Computed values

With HSE06+D3(BJ), we obtain for orthorhombic AgHSe (Aem2, No. 39) (remark: doubtful: it relaxed to a cell whose proportions differ from the given one's by over 8%) a calculated lowest direct bandgap of 2.480 eV, a hole effective mass (harmonic mean over directions) of 0.433 m_0, a modulus of rigidity (Hill average) of 4.82 GPa, an E_Hill of 13.30 GPa and an isotropic Poisson ratio (VRH) of 0.378.

With hybrid DFT (HSE06), we obtain for orthorhombic In₄PAsSb₂ (Pmm2, No. 25) (P = 3 GPa) a calculated lowest direct bandgap of 0.590 eV.

Calculations on tetragonal Ge₅Si (I4̄m2, No. 119) (ε_biax = +1.6% in the (001) plane, all other strains zero) with DFT (PBEsol) (remark: doubtful: the gap is so narrow that the bands may be crossed or inverted) yield a calculated lowest direct bandgap of 0.125 eV.

With rev-vdW-DF2, we obtain for rhombohedral ZnIn₄P₄S (R3m, No. 160) a calculated lowest direct bandgap of 0.292 eV.

With hybrid DFT (HSE06), we obtain for orthorhombic BAlAs₂ (Pmm2, No. 25) (-3% (001) biaxial strain) a calculated lowest direct bandgap of 0.773 eV, an energy relative to the unstrained structure of 20.29 meV per atom and a mean in-plane stress σ∥ (positive = tensile) of -6.287 GPa.

Calculations on GaAl2N3 (Cmc21) (on the lattice of InAl2N3) with DFT (r2SCAN) yield a calculated lowest direct bandgap of 3.167 eV. Experiment gives GaAl2N3 (alloy, P63mc) a band gap of 4.87 eV (film, optical transmittance and reflectance).

Calculations on tetragonal Sr₂PdH₄ (I4/mmm, No. 139) with r2SCAN0 yield a calculated lowest direct bandgap of 2.834 eV.

Calculations on Zn4SSe3 (P-4m2) with SG4 yield a calculated lowest direct bandgap of 1.420 eV.

With hybrid DFT (HSE06), we obtain for tetragonal AlB₄N₅ (I4̄m2, No. 119) (P = 2.5 GPa) a calculated lowest direct bandgap of 5.103 eV.

Calculations on tetragonal CuHg₂GaS₄ (I4̄, No. 82) (constrained to the CuHg₂GaSe₄ lattice) with Hartree-Fock+SOC yield a calculated lowest direct bandgap of 7.085 eV.

Calculations on trigonal CsLiTeCl₆ (P312, No. 149) (P = 4 GPa) with revPBE0 yield a calculated lowest direct bandgap of 3.956 eV.

With DFT (r2SCAN), we obtain for orthorhombic SrAgAsO₄ (Cmcm, No. 63) a calculated lowest direct bandgap of 2.788 eV.